First-principles data

| compound | space group | case | method | remark | result | measured |
|---|---|---|---|---|---|---|
| Ni4CuIn | F-43m | neutral N interstitial, 24-atom cell | BLYP | not the ground state; doubtful | density of states within about 0.4 eV of the Fermi level 0.954 states/eV per atom | - |
| NbRh | Pmma | - | rVV10 | - | density of states within about 0.4 eV of the Fermi level 0.899 states/eV per atom | - |
| Hf₃S₄Te₂ | P-3m1 | - | rev-vdW-DF2 | - | density of states within about 0.4 eV of the Fermi level 0.219 states/eV per atom | - |
| LaCo₄B₄ | P4₂/n | - | hybrid DFT (HSE06) | - | density of states within about 0.4 eV of the Fermi level 0.276 states/eV per atom | - |
| PdNi₇Ge₂Si₆ | Pm | neutral antisite Ge on the Ni sublattice (next to 2 Ni, 2 Pd and 6 Si), supercell size: 32 atoms | HSE03 | - | density of states within about 0.4 eV of the Fermi level 0.279 states/eV per atom | - |
| CaPt₂AlGe | P4/nmm | substitutional Pb on the Al site, 25% Pb doping | mBEEF | - | density of states within about 0.4 eV of the Fermi level 0.504 states/eV per atom | - |
| 6H-barium ruthenium trioxide | P6₃/mmc | substitutional As on the O site (site 1 of 2), substituted fraction x = 1/18 | OFR2 | - | density of states within about 0.4 eV of the Fermi level 0.666 states/eV per atom | - |
| Nb₄Co₃ | P6/mmm | - | DFT (LDA) | - | density of states within about 0.4 eV of the Fermi level 1.106 states/eV per atom | - |
| manganese tungsten oxide | P-1 | - | hybrid DFT (HSE06) | - | density of states within about 0.4 eV of the Fermi level 0.017 states/eV per atom; largest spin moment on one atom 4.376 μB | MnWO4 (P2/c): ordered moment 4.6 μB (for Mn, at a low temperature, by neutron powder diffraction, on a polycrystal) |
| La₂AlSi | Amm2 | neutral La-site vacancy (next to 3 Al and 4 Si), supercell size: 48 atoms | DFT (LDA) | - | density of states within about 0.4 eV of the Fermi level 0.857 states/eV per atom | - |
| diindium sulfide | R-3m | substitutional Cd on the In site (3-fold site), substituted fraction x = 1/16 | r2SCAN+SOC | - | density of states within about 0.4 eV of the Fermi level 0.271 states/eV per atom | - |
| SrNi₄O₈ | R-3m | substitutional S on the O site (site 2 of 2), substituted fraction x = 1/16 | vdW-DF2 | doubtful: the cells may differ in a second way, such as a distortion that only some of them made, so their differences needn't come from the stated change | density of states within about 0.4 eV of the Fermi level 0.590 states/eV per atom; spin polarisation near the Fermi level 45.14 %; net spin moment of the cell 3.63 μB; largest spin moment on one atom 0.952 μB | - |
| Au₄Ag₅InSn₂ | P3m1 | neutral Au-site vacancy (site 1 of 4), supercell size: 48 atoms | MS-PBEl | - | density of states within about 0.4 eV of the Fermi level 0.311 states/eV per atom | - |
| CsNpCuS₃ | Cmcm | substitutional Co on the Cu site, substituted fraction x = 1/6 | DFT (r2SCAN) | - | density of states within about 0.4 eV of the Fermi level 0.069 states/eV per atom; spin polarisation near the Fermi level 64.48 %; net spin moment of the cell 20 μB; largest spin moment on one atom 3.173 μB | - |
| Sr2Pd4As3 | I-4m2 | Co substituting for Pd (3-fold site), 1 in 20 | hybrid DFT (HSE06) | - | density of states within about 0.4 eV of the Fermi level 0.289 states/eV per atom | - |
| Mg₅La₆Ag | Cmmm | - | DFT (r2SCAN) | - | density of states within about 0.4 eV of the Fermi level 0.995 states/eV per atom | - |
| Hf₂Pd₉Sn | P4/mmm | substitutional Au on the Pd site (site 1 of 4), substituted fraction x = 1/18 | HISS | - | density of states within about 0.4 eV of the Fermi level 0.190 states/eV per atom | - |
| Mo₆IrCu | Pm-3 | substitutional Ag on the Cu site, substituted fraction x = 1/4 | hybrid DFT (HSE06) | - | density of states within about 0.4 eV of the Fermi level 0.763 states/eV per atom | - |
| La₃IrPd₂Sn₃ | P-62m | neutral La self-interstitial, supercell size: 27 atoms | AM05 | - | density of states within about 0.4 eV of the Fermi level 0.505 states/eV per atom | - |
| MgIr₂O₆ | P4₂/mnm | - | optB86b-vdW | - | density of states within about 0.4 eV of the Fermi level 0.514 states/eV per atom | - |
| BaIr | P6₃/mmc | neutral Ir-site vacancy, supercell size: 32 atoms | r2SCAN+D3(BJ)+SOC | doubtful | density of states within about 0.4 eV of the Fermi level 0.580 states/eV per atom | - |
| TiPdGe | P-62m | substitutional Sb on the Pd site, 11.1% Sb doping | vdW-DF-cx | - | density of states within about 0.4 eV of the Fermi level 0.697 states/eV per atom | - |
| Mg4IrRhSn2 | P-6m2 | - | r2SCAN+SOC | - | density of states within about 0.4 eV of the Fermi level 0.381 states/eV per atom | - |
| Y2Rh3Cu | R-3m | Au substituting for Cu, 12.5% Au | r2SCAN+SOC | - | density of states within about 0.4 eV of the Fermi level 0.703 states/eV per atom | - |